Computed values

HSE06@PBE gives ordered Mg0.5Zn0.5O in P3m1, no. 156 (-1.6% [0001] uniaxial strain) a calculated minimum direct band gap of 3.501 eV. Experiment gives Mg0.5Zn0.5O (alloy, P63mc) a band gap of 4.5 eV (film).
B3PW91 gives α-caesium chloride in Pm-3m, no. 221 (+1.5% biaxial strain parallel to (111)) a calculated minimum direct band gap of 7.013 eV. As measured, unstrained CsCl (Pm-3m) has a band gap of 8.2 eV.